Task: estimate the LDA result for Ru₃Cu₂ [P3̄m1, No. 164].
Answer: DOS near E_F (about ±0.2 eV) 1.590 states/eV per atom, spin polarization around the Fermi energy -0.45 % and maximum site-projected spin moment 0.214 Bohr magnetons

Q: What does PBE give for NiSe [P6₃mc, No. 186]?
A: The DOS near E_F (about ±0.2 eV) is 1.149 states/eV per atom and the Fermi velocity averaged over the Fermi surface is 3.304 10⁵ m/s.

Q: What does vdW-DF-cx give for RuCo [Pm-3m]?
A: The DOS near E_F (about ±0.2 eV) is 1.780 states/eV per atom, the Fermi velocity averaged over the Fermi surface is 3.073 10⁵ m/s, the spin polarization around the Fermi energy is -52.17 % and the maximum site-projected spin moment is 1.284 Bohr magnetons.

Task: estimate the LAK result for Cu2NiSn [Cmcm].
Answer: DOS near E_F (about ±0.2 eV) 0.433 states/eV per atom

Task: estimate the PBE result for Ag₂CoSn [Fm3̄m, No. 225].
Answer: DOS near E_F (about ±0.2 eV) 1.033 states/eV per atom, Fermi velocity averaged over the Fermi surface 2.868 10⁵ m/s, spin polarization around the Fermi energy -67.81 % and maximum site-projected spin moment 1.461 Bohr magnetons

Task: estimate the PBE result for PbSrTa2O6 [P4/mmm] (remark: doubtful).
Answer: DOS near E_F (about ±0.2 eV) 0.366 states/eV per atom

Task: estimate the WC result for In2Al2NAs3 [Pm].
Answer: DOS near E_F (about ±0.2 eV) 0.084 states/eV per atom

Q: What does SCAN give for 1T-PdTe₂ (at a pressure of 6 GPa)?
A: The DOS near E_F (about ±0.2 eV) is 0.434 states/eV per atom and the Fermi velocity averaged over the Fermi surface is 7.890 10⁵ m/s.

Task: estimate the optB86b-vdW result for W2IrAg [Pmm2] (at 12 GPa).
Answer: DOS near E_F (about ±0.2 eV) 0.630 states/eV per atom and Fermi velocity averaged over the Fermi surface 4.088 10⁵ m/s

Task: estimate the PBEsol result for TaC [F-43m] (+2.25% shear strain between [001] and [110]).
Answer: DOS near E_F (about ±0.2 eV) 0.361 states/eV per atom, Fermi velocity averaged over the Fermi surface 6.918 10⁵ m/s, strain energy E_s 1.910 meV atom⁻¹ and stress in shear 1.980 GPa

Q: What does r2SCAN give for GeSi₃C₃Sn [R3m, No. 160]?
A: The DOS near E_F (about ±0.2 eV) is 0.210 states/eV per atom.

When unstrained Sm2CuO4 (layered cuprate, I4/mmm) is measured, the ordered moment is 0.37 μB (for Sm).
Task: estimate the PBEsol result for T′-Sm₂CuO₄ [I4/mmm, No. 139] (constrained to the Pr₂CuO₄ lattice).
Answer: DOS near E_F (about ±0.2 eV) 1.659 states/eV per atom, spin polarization around the Fermi energy 95.02 % and maximum site-projected spin moment 4.973 Bohr magnetons